Calculated properties

Formula	Space group	System	Method	Remark	Volume [Å3/atom]	experiment
cubic Ga1 Nb1 Pt1	F-43m	-	DFT (LDA)	-	17.6	-
orthorhombic Br5 Cs1 Mg1 Rb2	Immm	(100) plane strained biaxially by -0.75%	r2SCAN+D3(BJ)	-	36.0	-
CoPt	Pmma	-	DFT-HSE06	not the ground state	14.2	CoPt (P4/mmm): volume = 13.34 Å³/atom (diffraction)
orthorhombic Co1 O3 Sr2	Immm	-	CHGNet 0.3.0 (machine-learned potential)	-	15.1	-
titanite-type CaGe2O5	C2/c	(001) plane strained biaxially by -1%	SevenNet-0 (machine-learned potential)	-	11.7	unstrained CaGe2O5 (P1): volume = 11.28 Å³/atom (diffraction)
orthorhombic Ge1 Se2	C222_1	-	PBEsol+D3(BJ)	doubtful: it relaxed to a cell whose proportions differ from the given one's by over 8%	27.0	-
Li2InBS4	I-4	-	WC	-	18.8	-
KRb3Sr4Bi4	I4mm	+2.4% biaxial strain in the (001) plane	SevenNet-0+D3(BJ) (machine-learned potential)	doubtful: it relaxed to a cell whose proportions differ from the given one's by over 8%	46.7	-
Ta2O5	C2/m	-2% biaxial strain in the (100) plane	DFT-PBEsol	-	17.4	unstrained Ta2O5 (Pmmm): volume = 12.73 Å³/atom (diffraction)
Sr2CuO3	Immm	-	rMS-RPBEl	-	15.1	volume = 14.54 Å³/atom (diffraction)
monoclinic Mo2 Re1 S3 Se2 Te1	Cm	-	r2SCAN+D3(BJ)	-	20.0	-
As2OSeS	P1	-0.8% biaxial strain in the (010) plane	r2SCAN+D3(BJ)	-	21.3	-
NaCl-type YAs	-	-	DFT (LDA)	-	23.1	volume = 24.21 Å³/atom (diffraction)
monoclinic Ba1 Pb1 S4 Sr2	P2/m	-	DFT (LDA)	-	27.2	-
Mg2PtPd	Cmmm	-	DFT-PBEsol	-	15.4	-
orthorhombic ordered W0.5Mo0.5Pt	Pmmm	-	DFT-r2SCAN	-	15.2	-
SrCuSn	P63/mmc	-	DFT-r2SCAN	-	27.2	-
monoclinic Cd1 Se3 Te1 Zn3	Cm	uniaxial [001] strain of +1.5%	DFT-PBEsol	-	25.2	-
monoclinic Al4 N3 P1	Cm	-	DFT (LDA)	-	12.4	-
tetragonal Cd1 Se5 Sn4	I4/m	-	vdW-DF	-	29.8	-
cubic Ba1 Br1 I1	F-43m	-	HSE06+D3	-	42.6	-
tetragonal Hf2 N3 Zr2	I4/mmm	-	DFT-r2SCAN	-	13.6	-
trigonal Al2 Ca1 Mg1 Pt2	P-3m1	-	MACE-MPA-0 (machine-learned potential)	-	19.4	-
tetragonal Ag1 Ba1 Ga3	I4mm	(001) plane strained biaxially by +2.4%	optB88-vdW	-	24.6	-
rhombohedral B2 Hf1 Pb1 Se6	R-3	-	DFT-PBEsol	-	24.6	-
NbOCl2Br	C2/m	-	rVV10	-	23.9	-
orthorhombic Cd1 Pb1 Te2	Pmc2_1	-	PET-OMat-S (machine-learned potential)	-	41.2	-
cubic Na2 P1 Rb1	Fm-3m	-	DFT-r2SCAN	-	24.6	-
tetragonal I4 O1 W1	I4/m	-	vdW-DF-cx	-	29.1	-
orthorhombic Ba1 In4 S4 Se4 Sr1	C222	4 GPa	HSE12	-	26.2	-
ScNaS2	R-3m	-	DFT-r2SCAN	-	24.9	-
monoclinic As1 Bi1 Cs2 Ga2 O1	Cm	-	SCAN+rVV10	-	28.9	-